Benchmark for Gd2PtAl6Si4 (R-3m)

Volume. Calculations give 19.81 Å³/atom with DFT (PBE), 19.62 Å³/atom with DFT (r2SCAN) and 19.82 Å³/atom with PBE+U. Experiment gives 19.64 Å³/atom (293 K, diffraction).

Lattice constant a. Calculations give 4.172 Å with PBE+U. Experiment gives 4.162 Å (293 K, diffraction).

Lattice constant c. Calculations give 51.28 Å with PBE+U. Experiment gives 51.048 Å (293 K, diffraction).